formula	symmetry	case	theory	remark	result	experiment
wurtzite ZnO	P63mc	(10-10) surface, 11.2 Å film	HSE06@PBE	-	calculated minimum vertical band gap 2.567 eV	bulk ZnO (P63mc): band gap = 3.2 eV (300 K)
PtPdMg<sub>2</sub>	C2/m	(010) facet, 9.0 Å thick	r²SCAN	-	vacuum work function 3.84 eV	-
TiTaGe<sub>2</sub>Si<sub>2</sub>	C2	point defect Hf<sub>Ta</sub>, 1 of 6 replaced	r²SCAN	-	substitution energy E<sub>sub</sub> -0.39 eV	-
ordered W<sub>0.5</sub>Mo<sub>0.5</sub>O<sub>3</sub>	Pm	free-standing 2D crystal, 1 layer thick	rVV10	-	conduction-band effective mass 0.53 m₀	-
thortveitite-type Mg<sub>2</sub>As<sub>2</sub>O<sub>7</sub>	-	-	GGA-PBE	-	volume per atom 12.3 Å^3/atom	volume = 11.77 Å³/atom (diffraction)
SrPbZrTiO<sub>6</sub>	Pm	-	GGA-PBEsol	doubtful: it includes the strain energy of another functional's geometry	E<sub>f</sub> -2.85 eV atom⁻¹	-
CoNiAl<sub>2</sub>O<sub>6</sub>	R3	-	GGA-PBEsol	-	net magnetization 0.10 Bohr magnetons per atom	-
TiSiO<sub>4</sub>	Pmn2<sub>1</sub>	(100) facet, 8.5 Å thick	SevenNet-0 (machine-learned potential)	-	surface energy 1.25 J/m²	-
SrCa<sub>2</sub>F<sub>6</sub>	Immm	(110) facet, 13.0 Å thick	GGA-PBE	-	mean distance to the closest neighbouring atom 2.395 Å; film thickness measured between the outermost atomic centers 11.36 Å; minimum interatomic distance 2.359 Å	-
CoCu	C2/m	(100) surface, 16.2 Å film	AM05	-	vacuum work function 4.76 eV	-
Ga2Al2PN3	I-42m	-	DFT-LDA	-	volume per atom 12.6 Å^3/atom	-
BP	P6<sub>3</sub>/mmc	free-standing 2D crystal, 3 layers thick	r²SCAN	-	EA 5.01 eV	-
MgO	-	slab model of the (001) surface, around 8 Å in thickness	HSE06@PBE	-	calculated minimum vertical band gap 5.194 eV	-
MoSeTe	P-6m2	point defect As<sub>Se</sub>, 25% As doping, -0.75% biaxial strain in the (0001) plane	r²SCAN	-	calculated ε(lowest unoccupied) − ε(highest occupied) 0.000 eV	-
ordered PbS<sub>0.5</sub>Te<sub>0.5</sub>	P3m1	(11-20) facet, 6.5 Å thick	GGA-PBEsol	-	EA 4.19 eV	-
Sc<sub>5</sub>InN<sub>6</sub>	C2/m	(100) facet, 4.8 Å thick	GGA-PBEsol	-	surface energy 3.14 J/m²	-
Cu<sub>2</sub>GaScO<sub>4</sub>	P-3m1	point defect In<sub>Ga</sub>, 1 of 4 replaced	GGA-PBEsol	-	lattice parameter along the a axis 3.136 Å; c-axis lattice parameter 11.39 Å; average distance from the dopant site to its 6 nearest neighbors 2.167 Å; volume change per atom 2.810 %	-
Ag2Se	P212121	-	CHGNet 0.3.0+D3(BJ) (machine-learned potential)	doubtful: it relaxed to a cell whose proportions differ from the given one's by over 8%	volume per atom 19.4 Å^3/atom	volume = 19.80 Å³/atom (diffraction)
β-HgS	-	(110) facet, 8.3 Å thick	GGA-PBEsol	-	ionization potential 5.57 eV	HgS (phase not stated): ionisation energy = 5.9 eV (photoelectric threshold)
awaruite (Ni<sub>3</sub>Fe)	-	(111) facet, 8.0 Å thick	MACE-MPA-0 (machine-learned potential)	-	surface energy 2.30 J/m²	-
Ta3Al5	P4/mmm	In substituting for Al (next to 8 Al and 4 Ta), 1 in 20	GGA-PBE	-	near-Fermi-level density of states (DOS, window half-width ≈ 0.4 eV) 0.417 states/eV per atom	-
ordered Si<sub>0.5</sub>Ge<sub>0.5</sub>O<sub>2</sub>	P6<sub>3</sub>mc	-	GGA-PBE	-	E<sub>f</sub> -2.04 eV atom⁻¹	-
HfSnSi<sub>2</sub>O<sub>8</sub>	P1	-	revPBE	doubtful: it includes the strain energy of another functional's geometry	formation energy referenced to the C2 phases of HfSi<sub>3</sub>O<sub>8</sub> and HfSn<sub>3</sub>O<sub>8</sub> 9.840 meV/atom	-
Ca<sub>2</sub>AsCl	P3m1	point defect Ag<sub>Ca</sub> (6-fold site), 1 in every 18, with +1.5% equibiaxial strain parallel to (0001) in the ordered crystal's frame	HSE	-	calculated max. energy gap near E<sub>F</sub> 1.945 eV; calculated ε(lowest unoccupied) − ε(highest occupied) 0.387 eV; maximum local spin moment 0.097 μB	-